Simulation summary

MgO (magnesium oxide) (P4/nmm, tetragonal) was studied in DFT (LDA) (remark: without LO-TO splitting), where its highest optical phonon frequency at Γ equals 681 cm^-1. When MgO (rocksalt, Fm-3m) is measured, the highest zone-centre phonon is 396.5 cm⁻¹ (single crystal, 295 K, infrared reflectance).
Within RPBE, LiLaZn4Ge4 (lithium lanthanum zinc germanide) (P4mm, tetragonal) (uniaxial strain ε = -1.5% along [110]) is found to have a calculated energy gap of 0.0 eV.
CsRbPb2I6 (cesium rubidium lead iodide) (P4/mmm, tetragonal) (at 4.5 GPa) was studied in DFT (PBEsol), where its mean atomic volume equals 41 Å3/atom.
Within MACE-MPA-0 (machine-learned potential), Ba2Sn2Se3Te3 (Cm, monoclinic) (remark: doubtful: it relaxed to a cell whose proportions differ from the given one's by over 8%) is found to have a mean atomic volume of 36 Å3/atom.